crystal	space group	case	measured	method	remark	result
orthorhombic MgGeN2	Pna21	-	-	PET-OMat-S (machine-learned potential)	-	mean atomic volume 12.1 Å³ per atom
tetragonal KRbSeBr6	I-4m2	-	-	r2SCAN+rVV10	-	ΔE_mix vs. Fm-3m K2SeBr6 and Fm-3m Rb2SeBr6 0.529 meV atom⁻¹
tetragonal YScN2(110) surface	P4/mmm	film 7.0 angstroms in thickness	-	PBE	-	electron affinity (EA) 2.98 eV
tetragonal SeS(001) surface	P4/mmm	film 13.7 angstroms in thickness	-	r2SCAN	-	workfunction 5.24 eV
monoclinic ordered Cd0.6Zn0.4S	Cm	-	-	PBE	-	lattice constant a 13.40 Å; unit-cell edge length b 4.031 Å; c lattice constant 9.952 Å; crystal density 4.440 g/cm3; average nearest-neighbor distance 2.440 Å; conventional-cell β 119.0 deg
rock salt NaBr	-	-	formation enthalpy = -1.871 eV/atom (compiled standard enthalpy)	AM05	-	formation energy -1.68 eV/atom
TiNbC2	R-3m	-	-	r2SCAN+rVV10	-	computed bandgap energy 0.00 eV
monoclinic ordered Ta0.25Nb0.75Se2	P2/m	-	-	r2SCAN	-	DOS within ~0.4 eV of E_F 0.610 states/eV per atom
γ-Ni(311) surface	-	film 8.3 angstroms in thickness	Ni (Fm-3m): mean surface energy = 2.28 J/m² (crystal-vapor)	PBE	doubtful: it includes the strain energy of another functional's geometry	E_surf 2.77 J/m^2
3C-SiC(110) surface	-	7.7-Å-thick slab passivated with hydrogen	-	LDA	-	electron affinity (EA) 3.31 eV
rhombohedral LiF2H	R-3m	sulfur-for-fluorine substitution, sublattice concentration 1/16	-	r2SCAN	-	total spin magnetic moment of the cell 1 μB; maximum local spin moment 0.551 μB
hexagonal ThAl3	P63/mmc	-	-	r2SCAN	-	DOS within ~0.4 eV of E_F 0.467 states/eV per atom; ω_max(Γ) of the simulation cell 328.9 cm-1
monoclinic ordered Ge0.75Si0.25O2	C2	neutral germanium vacancy (site 2 of 2), supercell of 24 atoms	-	PBE+D3	-	computed largest energy gap near the Fermi level 1.736 eV; computed HOMO-LUMO gap 1.147 eV
rhombohedral ordered In1.5Ga0.5O3	R3	tungsten-for-indium substitution (site 3 of 3), sublattice concentration 1/12	-	AM05	doubtful: it includes the strain energy of another functional's geometry	energy of substitution 1.01 eV
orthorhombic ordered WSe1.5Te0.5	Pmc21	-	-	PBE+D3(BJ)	-	formation energy -0.42 eV/atom
monoclinic HfPtSe2Te2	Pm	free-standing 2D crystal, 2L	-	r2SCAN	doubtful	workfunction 4.40 eV